Calculations on CoFe (Pm-3m) (+2% uniaxial strain along [111]) with LDA yield a D(E) averaged from about 0.2 eV below to about 0.2 eV above EF of 0.838 states/eV per atom, a spin polarisation in the vicinity of the Fermi level of -67.82 %, a largest single-site spin moment (m_max) of 2.578 μB, an E_strain of 4.418 meV per atom and a σ (uniaxial, tension positive) of 7.112 GPa. In experiments on unstrained CoFe (ordered CsCl type, Pm-3m), the ordered moment is 3.05 μB (for Fe, approximate).

Calculations on orthorhombic PtSi (Pnma) (+2% biaxial strain in the (001) plane) with r2SCAN yield a D(E) averaged from about 0.2 eV below to about 0.2 eV above EF of 0.223 states/eV per atom, an E_strain of 10.20 meV per atom and an average in-plane stress (tensile positive) of 5.205 GPa.

Calculations on CaSnO2S (No. 123) (under an applied pressure of 3 GPa) with PBEsol (remark: doubtful) yield a D(E) averaged from about 0.2 eV below to about 0.2 eV above EF of 0.026 states/eV per atom.

With LDA (VWN), we obtain for NbSbBr (P3m1) a D(E) averaged from about 0.2 eV below to about 0.2 eV above EF of 0.661 states/eV per atom and a mean Fermi speed of 3.679 10⁵ m/s.

With LAK, we obtain for hexagonal close-packed osmium (under an applied pressure of 2.5 GPa) a D(E) averaged from about 0.2 eV below to about 0.2 eV above EF of 0.557 states/eV per atom and a mean Fermi speed of 8.208 10⁵ m/s.

With WC, we obtain for nickel (No. 139) a D(E) averaged from about 0.2 eV below to about 0.2 eV above EF of 1.381 states/eV per atom, a mean Fermi speed of 3.253 10⁵ m/s, a spin polarisation in the vicinity of the Fermi level of -70.03 % and a largest single-site spin moment (m_max) of 0.632 μB. In the lab, Ni (Fm-3m) shows an ordered moment of 0.62 μB (for Ni, neutron scattering).

With revPBE, we obtain for B2 cobalt monosilicide a D(E) averaged from about 0.2 eV below to about 0.2 eV above EF of 0.779 states/eV per atom, a spin polarisation in the vicinity of the Fermi level of -57.66 %, a largest single-site spin moment (m_max) of 0.661 μB and a ΔE relative to P213 of 200.3 meV per atom.

Calculations on HfNbN2 (P-6m2) (on the lattice of HfMoN2) with LDA yield a D(E) averaged from about 0.2 eV below to about 0.2 eV above EF of 0.301 states/eV per atom and a mean Fermi speed of 4.970 10⁵ m/s.

Calculations on SnSi3C2Ge2 (No. 6) with rev-vdW-DF2 yield a D(E) averaged from about 0.2 eV below to about 0.2 eV above EF of 0.267 states/eV per atom.

With PBE, we obtain for V3Mn3Ga2N2 (P-4m2) (-0.5% biaxial strain in the (110) plane) a D(E) averaged from about 0.2 eV below to about 0.2 eV above EF of 0.860 states/eV per atom, a spin polarisation in the vicinity of the Fermi level of -2.98 %, a largest single-site spin moment (m_max) of 1.840 μB, an E_strain of 0.625 meV per atom and an average in-plane stress (tensile positive) of -1.661 GPa.

Calculations on intermetallic W2Co2CuAl3 (No. 47) (-1.5% equibiaxial strain in (100)) with PBE yield a D(E) averaged from about 0.2 eV below to about 0.2 eV above EF of 0.746 states/eV per atom, an E_strain of 3.096 meV per atom and an average in-plane stress (tensile positive) of -2.653 GPa.

Calculations on intermetallic Fe3PtNi3 (No. 160) ((0001)-plane biaxial strain: +2.4%, cell clamped out of plane) with PBE yield a D(E) averaged from about 0.2 eV below to about 0.2 eV above EF of 1.049 states/eV per atom, a spin polarisation in the vicinity of the Fermi level of -67.51 %, a largest single-site spin moment (m_max) of 2.846 μB and an average in-plane stress (tensile positive) of 8.964 GPa.

Calculations on Fe3Si (Pm-3m) with r2SCAN yield a D(E) averaged from about 0.2 eV below to about 0.2 eV above EF of 0.596 states/eV per atom, a mean Fermi speed of 3.907 10⁵ m/s, a spin polarisation in the vicinity of the Fermi level of -2.15 % and a largest single-site spin moment (m_max) of 2.477 μB. Experimentally, Fe3Si (DO3 ordered, Fm-3m) has an ordered moment of 1.35 μB (for Fe, polarized neutron diffraction).

Calculations on TiWCN (No. 160) with LDA yield a D(E) averaged from about 0.2 eV below to about 0.2 eV above EF of 0.330 states/eV per atom and a mean Fermi speed of 6.288 10⁵ m/s.

With optB88-vdW, we obtain for Zr2SeTe3 (No. 156) (constrained to the Mo2SeTe3 lattice) a D(E) averaged from about 0.2 eV below to about 0.2 eV above EF of 0.847 states/eV per atom.

Calculations on NaSrTa2O6 (Cmmm) (+2% biaxial strain in the (001) plane, other dimensions held) with LDA yield a D(E) averaged from about 0.2 eV below to about 0.2 eV above EF of 0.169 states/eV per atom, an E_strain of 9.539 meV per atom and an average in-plane stress (tensile positive) of 6.547 GPa.

Calculations on In2B2N3P (No. 156) with rVV10 yield a D(E) averaged from about 0.2 eV below to about 0.2 eV above EF of 0.282 states/eV per atom.

With optB88-vdW, we obtain for niobium (+1% equibiaxial strain in (001)) a D(E) averaged from about 0.2 eV below to about 0.2 eV above EF of 1.582 states/eV per atom, a mean Fermi speed of 5.395 10⁵ m/s, an E_strain of 2.053 meV per atom and an average in-plane stress (tensile positive) of 1.998 GPa.

Calculations on ZrRuSi (P-62m) (+3% biaxial strain in the (11-20) plane) with r2SCAN yield a D(E) averaged from about 0.2 eV below to about 0.2 eV above EF of 0.424 states/eV per atom, an E_strain of 30.16 meV per atom and an average in-plane stress (tensile positive) of 9.631 GPa.

With rev-vdW-DF2, we obtain for 1T-PtSe2 (P-3m1) a D(E) averaged from about 0.2 eV below to about 0.2 eV above EF of 0.282 states/eV per atom, a mean Fermi speed of 4.409 10⁵ m/s, a GH of 37.12 GPa, an aggregate Young's modulus Y (VRH) of 92.29 GPa, an elastic stiffness c11 of 176.8 GPa and an elastic stiffness c12 of 58.38 GPa.

Calculations on intermetallic Fe4Co3Pt (No. 65) with WC yield a D(E) averaged from about 0.2 eV below to about 0.2 eV above EF of 0.995 states/eV per atom, a spin polarisation in the vicinity of the Fermi level of -68.96 % and a largest single-site spin moment (m_max) of 2.817 μB.

With PBE, we obtain for CsCl-type iron monoaluminide ((001)-plane biaxial strain: +2%, cell clamped out of plane) a D(E) averaged from about 0.2 eV below to about 0.2 eV above EF of 1.179 states/eV per atom, a mean Fermi speed of 2.832 10⁵ m/s, a spin polarisation in the vicinity of the Fermi level of -79.04 %, a largest single-site spin moment (m_max) of 0.795 μB, an E_strain of 10.64 meV per atom and an average in-plane stress (tensile positive) of 6.909 GPa. Measurements on unstrained FeAl (Pm-3m) find an ordered moment of 0 μB (for Fe).

Calculations on cerium antimonide (No. 225) (+1% equibiaxial strain in (001)) with LDA (remark: doubtful) yield a D(E) averaged from about 0.2 eV below to about 0.2 eV above EF of 2.397 states/eV per atom and a spin polarisation in the vicinity of the Fermi level of 88.73 %.

With LDA, we obtain for Ru6Ge2Si (No. 174) a D(E) averaged from about 0.2 eV below to about 0.2 eV above EF of 0.814 states/eV per atom.